Calculations on Zn2SnO4 [I-42d] with PBEsol yield a density of 5.963 g cm⁻³, an avg. NN distance rNN of 1.963 angstrom, a lattice constant a of 7.284 angstrom, a lattice parameter c of 6.580 angstrom and a ⟨d⟩ from the Sn site to its 4 NNs of 1.988 angstrom. In experiments on Zn2SnO4 (spinel, Fd-3m), the density is 6.393 g/cm³ (X-ray density).
With LDA, we obtain for Sc5SbSe4Te5 [Cm] a ⟨d⟩ from the Sc site to its 6 NNs of 2.792 angstrom.
With PBE, we obtain for In11Co6Er5 [Cmmm] a volume per atom of 20.5 Å^3/atom.
With PET-OMat-S (machine-learned potential), we obtain for NiPtMnFe3 [P4mm] ((001)-plane biaxial strain: -2.25%, cell clamped out of plane) a strain energy per atom of 14.85 meV/atom and an average in-plane normal stress (+ tensile, − compressive) of -10.60 GPa.
With PBEsol, we obtain for L10 FeNi [P4/mmm] (+1% equibiaxial strain in (001)) a volume per atom of 10.9 Å^3/atom. In experiments on unstrained FeNi (P4/mmm), the volume is 11.49 Å³/atom (diffraction).
Calculations on Li4CaN2 [I41/amd] (-2.4% biaxial strain in the (001) plane) with PBEsol yield a (001) out-of-plane strain of 1.192 %.
With r2SCAN+D3(BJ), we obtain for ReMo3S8 [Pmm2] (+1.6% equibiaxial strain in (010)) a lattice constant a of 3.214 angstrom, a b lattice parameter of 12.19 angstrom, a lattice parameter c of 5.589 angstrom, a density of 5.542 g cm⁻³, an avg. NN distance rNN of 2.397 angstrom and a min. Re–1NN distance of 2.366 angstrom.
With PBEsol, we obtain for CdMgHF3 [Cmcm] (+0.5% equibiaxial strain in (001)) a theoretical E_gap of 4.15 eV.
Calculations on SnCd3Se2Te2 [C2/m] with PET-OMAD-S (machine-learned potential) yield a formation energy of -0.37 eV atom⁻¹.
Calculations on a nanosheet of Al6Te3SeS2 with HSE06@PBE yield a theoretical lowest direct band-gap energy E_dir of 2.440 eV.
Calculations on a nanosheet of SnHfTe4 with r2SCAN yield a WF of 5.43 eV.
With MACE-MPA-0 (machine-learned potential), we obtain for Lu2Pt8GaSb [R3m] a formation energy of -0.70 eV atom⁻¹.
Calculations on LaTiO3 [Pm-3m] (on the lattice of LaCoO3) with PW91 yield a density of states within about 0.2 eV of the Fermi energy of 0.367 states/eV per atom.
Calculations on CuPt-ordered Ga2PAs (at a pressure of 1 GPa) with GFN1-xTB (tight binding) yield a volume per atom of 22.8 Å^3/atom.
With LDA, we obtain for FeBaO3 [Pm-3m] (in the unit cell of SrFeO3) a density of states within about 0.2 eV of the Fermi energy of 0.234 states/eV per atom, a near-EF spin polarization of -27.05 % and a maximum local spin moment of 2.469 Bohr magnetons.
Calculations on Zn7S2Se5 [R3m] (uniaxially strained by +0.75% along [0001]) with LDA yield a theoretical lowest direct band-gap energy E_dir of 1.204 eV.
With BKS (force field), we obtain for silica [Cmce] (uniaxially strained by +0.5% along [010]) a strain energy per atom of 0.080 meV/atom and a uniaxial stress σ (positive in tension) of 0.314 GPa.
With PET-OMAD-S (machine-learned potential), we obtain for Al7As6Sb [R3m] an elastic stiffness coefficient c44 of 30.92 GPa.
Calculations on WNb2Ta2P5 [R-3m] with LAK yield a density of states within about 0.2 eV of the Fermi energy of 0.667 states/eV per atom.
Calculations on TiNbHf2O8 [Pmm2] with WC yield a net magnetic moment μ of 0.07 μB per atom.
Calculations on half-Heusler MgCuSb [F-43m] with HSEsol yield a theoretical E_gap of 0.00 eV.
Calculations on HgCdSeTe [Pmm2] (-3% equibiaxial strain in (001)) with Stillinger-Weber (force field) yield a strain energy per atom of 10.81 meV/atom and an average in-plane normal stress (+ tensile, − compressive) of -1.860 GPa.
With PBE, we obtain for cobalt ferrite [Fd-3m] (-2% equibiaxial strain in (001)) a density of states within about 0.4 eV of the Fermi energy of 0.755 states/eV per atom, a near-EF spin polarization of -94.48 % and a maximum local spin moment of 2.255 Bohr magnetons.
With PBEsol, we obtain for Bi4Pd4Hf2SrBa [R3m] a volume per atom of 25.7 Å^3/atom.
Calculations on Cu4OS [P-43m] (uniaxially strained by -2% along [111]) with PBE+D3(BJ) yield a theoretical E_gap of 1.10 eV.
Calculations on CuSbI4 [P2/m] with vdW-DF2 yield a volume per atom of 38.3 Å^3/atom.
With PET-OMat-S+D3(BJ) (machine-learned potential), we obtain for sodium niobate [Pna21] a volume per atom of 12.1 Å^3/atom. In the lab, NaNbO3 (Pbcm) shows a volume of 11.88 Å³/atom (diffraction).
With PBEsol+D3, we obtain for AlGaO3 [R32] a theoretical E_gap of 3.69 eV. When AlGaO3 (alloy, R-3c) is measured, the band gap is 6.45 eV (film, XPS energy-loss onset).
With revPBE+D3(BJ), we obtain for willemite-II silicon nitride a formation energy of -1.22 eV atom⁻¹. Experimentally, Si3N4 (β, P63) has a formation enthalpy of -852 kJ/mol.
Calculations on W6BaO18 [P6mm] with PBEsol yield a lattice constant a of 7.416 angstrom, a lattice parameter c of 7.622 angstrom, a density of 6.991 g cm⁻³ and an avg. NN distance rNN of 1.943 angstrom.
With MACE-MPA-0 (machine-learned potential), we obtain for Co2RhNi [R-3m] a lowest Γ-point phonon frequency excluding acoustic modes (imaginary reported as negative) of 91.06 1/cm.
With PBEsol, we obtain for Cs2Rb2Cl3Br [P4mm] an average high-frequency dielectric constant of 2.769.